First-principles data

With DFT-r2SCAN, we obtain for tetragonal Cu2 F6 K1 Rb1 [#97] a formation energy of -2.38 eV atom⁻¹.
Calculations on orthorhombic Ag2 Hg1 I2 S1 [#36] with DFT-PBE yield a V/N of 32.9 A^3/atom. As measured, Ag2 Hg1 I2 S1 (Cmc21) has a volume of 30.60 Å³/atom (diffraction).
With DFT-HSE06, we obtain for tetragonal K1 Li1 O2 Zn1 [#119] a calculated direct gap E$_{g}$^dir of 3.93 eV, a ρ of 3.55 g/cc and an energy above the convex hull of competing phases of 27 meV/atom.
With r2SCAN+rVV10, we obtain for orthorhombic Cu13 Se16 Ti5 [#25] a formation energy of -0.63 eV atom⁻¹.
With r2SCAN+U, we obtain for tetragonal F6 K1 Mo2 Rb1 [#139] a magnetization M of 0.00 μB/atom.
With DFT-r2SCAN, we obtain for CeGdNiCu [Amm2] a highest magnetic moment on any atom of 7.20 Bohr magnetons, a spontaneous magnetization of 1.18 T, a Fermi-level spin polarization magnitude of 28 % and a ferromagnetic stabilization energy relative to the lowest competing magnetic order of 10 meV per magnetic atom.
With DFT-PBE, we obtain for La2PbBr [R-3m] a formation energy of -1.01 eV atom⁻¹.
With DFT-PBE, we obtain for half-Heusler ThNiSn (compare: elements) a volume per atom (PBE) of 23.81 A^3/atom and a ΔE$_{f}$ (PBE) of -0.687 eV atom⁻¹. As measured, it has a volume of 23.35 Å³/atom (diffraction).
Calculations on beta-NaFeO2-type magnesium tin nitride with DFT-HSE06 yield a calculated direct gap E$_{g}$^dir of 2.27 eV. In the lab, MgSnN2 (alloy, Fm-3m) shows a band gap of 2.3 eV.
Calculations on orthorhombic Cs2 O4 Pt3 [#69] with DFT-HSE06 yield a calculated band gap E$_{g}$ of 2.53 eV.
Calculations on PaOCl3 [C2/m] with an optimally tuned hybrid (PBE-based) yield a tuned short-range exact-exchange mixing parameter of 43.1 % and a quadratic spread of the Wannier function used to tune the functional of 1.41 Å².
With a learned potential, harmonic, on a structure that the potential relaxed and DFT didn't, we obtain for NdTaO4 [Cmc21] a lowest Γ-point optical phonon frequency from a machine-learned potential (negative if imaginary) of 62 1/cm, an ω$_{max}$(Γ) (MLIP, no LO-TO splitting) of 840 1/cm, a lowest vibrational wavenumber among modes that double the unit cell (machine-learned force field, negative when imaginary) of -62 1/cm, a largest imaginary phonon frequency from a machine-learning potential (given as negative, 0 if none) of -65 1/cm and a maximum phonon frequency (machine-learning potential) of 929 1/cm.
With r2SCAN+D4, we obtain for tetragonal Br7 Nb1 Ta2 [#139] a calculated band gap E$_{g}$ of 0.59 eV.
With r2SCAN+rVV10, we obtain for Mg3Br4Cl2 [Imma] a V/N of 25.0 A^3/atom.
With r2SCAN+U, we obtain for monoclinic Cl6 Co1 Mo1 [#5] a V/N of 25.5 A^3/atom.
Calculations on trigonal Ca2 Mg7 N8 Sr2 [#156] with DFT-r2SCAN yield a magnetization M of 0.00 μB/atom.
With DFT-r2SCAN, we obtain for TiV2Si3 [P63/mmc] a highest magnetic moment on any atom of 1.50 Bohr magnetons, a spontaneous magnetization of 0.00 T, a Fermi-level spin polarization magnitude of 0.0 % and a ferromagnetic stabilization energy relative to the lowest competing magnetic order of -61 meV per magnetic atom.
With r2SCAN+U, we obtain for orthorhombic F4 Mo2 O1 [#65] a highest magnetic moment on any atom of 1.41 Bohr magnetons, a spontaneous magnetization of 0.00 T and a ferromagnetic stabilization energy relative to the lowest competing magnetic order of -221 meV per magnetic atom.
With DFT-r2SCAN, we obtain for 9R-barium ruthenate a formation energy of -2.04 eV atom⁻¹.
Calculations on triclinic Eu1 Se3 Si1 [#2] with r2SCAN+rVV10 yield a formation energy of -1.20 eV atom⁻¹.
Calculations on hexagonal Cs3 Mn1 S4 [#174] with r2SCAN+rVV10 yield a V/N of 34.6 A^3/atom.
With optB86b-vdW, we obtain for TaI3Br2 [P-62c] a V/N of 42.0 A^3/atom.
With r2SCAN+rVV10, we obtain for monoclinic I6 Tc1 V1 [#9] a formation energy of -0.46 eV atom⁻¹.
With DFT-r2SCAN, we obtain for hexagonal beryllium diboride [#186] a magnetization M of 0.00 μB/atom.
Calculations on tetragonal Ni2 Pd1 Se2 [#139] with DFT-r2SCAN yield a ρ of 8.14 g/cc, an energy above the convex hull of competing phases of 20 meV/atom, a cohesive energy E$_{c}$ of 3.97 eV atom⁻¹ and a DOS at E$_{F}$ of 0.66 per eV per atom.
Calculations on tetragonal Mn4 Nd6 O7 P4 [#115] with DFT-r2SCAN (remark: 4f moments left out) yield a highest magnetic moment on any atom of 3.66 Bohr magnetons, a spontaneous magnetization of 0.00 T and a ferromagnetic stabilization energy relative to the lowest competing magnetic order of -515 meV per magnetic atom.
With r2SCAN+U+rVV10, we obtain for hexagonal Cl3 I3 W2 [#189] a highest magnetic moment on any atom of 1.99 Bohr magnetons and a spontaneous magnetization of 0.25 T.
Calculations on LaOs2Si2B [P4/mmm] with DFT-r2SCAN yield an incompressibility of 188 GPa.
With DFT-PBE, we obtain for tetragonal B3 Be2 [#82] a shear modulus of 198 GPa and an elastic modulus of 449 GPa.
Calculations on Tl3AgICl3 [R3m] with r2SCAN+rVV10 yield a shear modulus of 5 GPa and an elastic modulus of 13 GPa.
Calculations on orthorhombic rhenium tetrafluoride [#64] with DFT-r2SCAN yield a formation energy of -2.15 eV atom⁻¹.
With DFT-r2SCAN, we obtain for perovskite SrVO$_{3}$ a shear modulus of 114 GPa and an elastic modulus of 287 GPa. Experiment gives it a shear modulus of 90 GPa and a Young's modulus of 224 GPa.